{"formula": "A15 V3Pd", "sg": "Pm-3n", "xc": "r2SCAN meta-GGA", "length of lattice vector a [Å]": 4.781, "experiment": "a = 4.828 Å (diffraction)"}
{"formula": "Fe4Pd2Pt3", "sg": "C2/m, no. 12", "xc": "MACE-MPA-0 (machine-learned potential)", "ΔH_f [eV per atom]": -0.16}
{"formula": "Al3Nb2Ru", "case": "(10-10)-oriented slab, film thickness ~13 Å, plane indexed on the ordered lattice, Ti replacing the outermost Al atoms", "xc": "HSE06 hybrid DFT", "E_vac − E_F [eV]": 3.95}
{"formula": "Ge6Ru7Sc4", "sg": "Im-3m, no. 229", "case": "Mn on the Ru site (6-fold site), 1 out of 14", "xc": "r2SCAN+rVV10", "substitutional energy [eV]": 0.40}
{"formula": "CuPd4", "sg": "Fmmm, no. 69", "xc": "optB86b-vdW", "N(E) within ~0.4 eV of E_F [states/eV per atom]": 1.403}
{"formula": "Co2Ti2Y (100)", "sg": "I4/mmm, no. 139", "case": "slab thickness = 12.3 Å", "xc": "r2SCAN+rVV10", "E_vac − E_F [eV]": 3.83}
{"formula": "As2CuNb6", "sg": "P-62m, no. 189", "xc": "MACE-MPA-0 (machine-learned potential)", "ΔH_f [eV per atom]": -0.29}
{"formula": "KScSe2", "sg": "R3m, no. 160", "xc": "r2SCAN+SOC", "remark": "doubtful: it includes the strain energy of another functional's geometry", "ΔH_f [eV per atom]": -1.87}
{"formula": "Ba2N3Nb", "sg": "C2/c, no. 15", "xc": "PET-MAD-S 1.6 (machine-learned potential)", "V/N [Å³/atom]": 20.1}
{"formula": "CCr2", "sg": "Fddd, no. 70", "xc": "MVS", "computed bandgap energy [eV]": 0.00}
{"formula": "CNb2", "sg": "P-3m1, no. 164", "case": "Pb on the Nb site, 1 out of 18", "xc": "HSE06 hybrid DFT", "N(E) within ~0.4 eV of E_F [states/eV per atom]": 0.291}
{"formula": "orthorhombic Cd2O4Sn", "case": "Si on the O site (5-fold site), 1 out of 16", "xc": "HSE06 hybrid DFT", "remark": "doubtful: the moment doesn't fit the electron count, so bands are partly filled on this k-mesh", "computed widest gap in the density of states around E_F [eV]": 0.340, "computed HOMO-LUMO gap [eV]": 0.000, "total magnetic moment per cell [μ_B]": 1.333, "highest spin moment of any atom [μ_B]": 0.271}